1. Cd2SSe (P3m1): PET-OMAD-S+D3(BJ) (machine-learned potential) formation energy per atom -0.6 eV/atom
2. Sn2S3Se (Cm), nanosheet, 1 layer: r2SCAN+rVV10 (remark: doubtful: it includes the strain energy of another functional's geometry) formation energy per atom -0.5 eV/atom
3. hafnium nickel lead silicide (Hf4Ni4PbSi3) (P-43m): PBEsol formation energy per atom -0.7 eV/atom
4. ScAuSi (P-62m): PBEsol formation energy per atom -0.8 eV/atom
5. CuCoAl2 (P4/mmm): LDA formation energy per atom -0.5 eV/atom
6. periclase (magnesium monoxide): PBEsol formation energy per atom -2.8 eV/atom [experiment: formation enthalpy = -3.11 eV/atom (powder, tabulated experimental enthalpy)]
7. hafnium molybdenum tungsten oxide (Hf2MoWO10) (Cm): LAK (remark: doubtful: it includes the strain energy of another functional's geometry) formation energy per atom -2.9 eV/atom
8. tungsten(IV) sulfide (WS2) (P63/mmc): optB88-vdW (remark: doubtful: it includes the strain energy of another functional's geometry) formation energy per atom -1.0 eV/atom [experiment: formation enthalpy = -62 kcal/mol (298 K)]